First-principles data

r²SCAN gives a freestanding sheet of ZrSnTe4 a length of lattice vector a of 3.991 Å, a b of 7.276 Å, a mean nearest-neighbour (NN) spacing of 2.922 Å, a thickness between the outermost atoms of 3.535 Å and a mean separation ⟨d⟩ between tellurium and its 3 closest neighbors of 2.946 Å.

PBEsol predicts that ruthenium incorporated on the iron sublattice (Ru_Fe) (site 3 of 3) in ScFe12 [No. 139] (1 in 24) has a length of lattice vector a of 8.152 Å, a lattice constant c of 4.602 Å, a ⟨d_NN⟩ (dopant site, 10-fold coordination) of 2.516 Å and a per-atom volume change ΔV/V_0 of 1.649 %.

PBEsol predicts that Fe2Ni5 [No. 166] has a length of lattice vector a of 2.459 Å, a lattice constant c of 42.42 Å, a theoretical density of 9.084 g cm⁻³, a mean nearest-neighbour (NN) spacing of 2.456 Å and a shortest interatomic distance of 2.448 Å.

PBEsol gives GdNbO4 [I41/amd] a length of lattice vector a of 7.309 Å, a lattice constant c of 6.647 Å, a theoretical density of 5.876 g cm⁻³, a mean nearest-neighbour (NN) spacing of 1.920 Å and a mean separation ⟨d⟩ between gadolinium and its 8 closest neighbors of 2.421 Å.

r²SCAN predicts that YSeF [P63/mmc] has a length of lattice vector a of 3.979 Å and a lattice constant c of 8.009 Å.

r²SCAN+D3(BJ) gives HfSnPtSe6 [R3] a length of lattice vector a of 6.474 Å, a lattice constant c of 18.48 Å, a theoretical density of 7.176 g cm⁻³, a mean nearest-neighbour (NN) spacing of 2.567 Å and an average layer-to-layer distance of 6.158 Å.

r²SCAN gives N substituting for O in CaZrO3 [R-3] (1 in 18) a length of lattice vector a of 5.592 Å, a lattice constant c of 15.26 Å, a ⟨d_NN⟩ (dopant site, 4-fold coordination) of 2.309 Å and a per-atom volume change ΔV/V_0 of 0.812 %.

r²SCAN gives VRh2Ga [No. 123] a length of lattice vector a of 2.806 Å, a lattice constant c of 6.848 Å, a theoretical density of 10.06 g cm⁻³, a mean nearest-neighbour (NN) spacing of 2.613 Å and a shortest interatomic distance of 2.605 Å.

HSE06 gives Fr2RbLuF6 [No. 225] a length of lattice vector a of 9.725 Å, a theoretical density of 5.925 g cm⁻³, a mean nearest-neighbour (NN) spacing of 2.460 Å and a shortest interatomic distance of 2.139 Å.

r²SCAN gives BeCd2Zn5Te8 [No. 160] a length of lattice vector a of 4.353 Å and a lattice constant c of 86.08 Å.

r²SCAN gives silicon incorporated on the aluminum sublattice (Si_Al) (site 2 of 2) in defect chalcopyrite cadmium thioaluminate [No. 82] (1 in 10) a length of lattice vector a of 5.678 Å, a lattice constant c of 9.926 Å, a ⟨d_NN⟩ (dopant site, 4-fold coordination) of 2.180 Å and a per-atom volume change ΔV/V_0 of 0.622 %.

HSE06 gives CsYbS2 [No. 166] a length of lattice vector a of 4.012 Å and a lattice constant c of 24.02 Å. Experiment gives CsYbS2 (R-3m) a = 4.022, c = 23.914 Å.

r²SCAN gives Ti5O2 [No. 15] a length of lattice vector a of 12.99 Å, a b of 5.169 Å, a lattice constant c of 5.594 Å, a theoretical density of 4.974 g cm⁻³, a mean nearest-neighbour (NN) spacing of 2.067 Å and a conventional-cell β of 105.4 degrees.

r²SCAN gives Fe substituting for Cu (site 2 of 2) in Cu3PSe4 [Pmn21] (1 in 12) a length of lattice vector a of 7.700 Å, a b of 6.690 Å, a lattice constant c of 6.381 Å, a ⟨d_NN⟩ (dopant site, 4-fold coordination) of 2.390 Å and a per-atom volume change ΔV/V_0 of 0.708 %.

r²SCAN predicts that gallium incorporated on the zinc sublattice (Ga_Zn) (site 2 of 2) in MgZn2O3 [No. 164] (1 in 16) has a length of lattice vector a of 3.013 Å, a lattice constant c of 14.76 Å, a ⟨d_NN⟩ (dopant site, 6-fold coordination) of 2.048 Å and a per-atom volume change ΔV/V_0 of 0.976 %.

r²SCAN predicts that CdZn4S2Te3 [No. 8] has a length of lattice vector a of 7.271 Å, a b of 4.198 Å and a lattice constant c of 17.25 Å.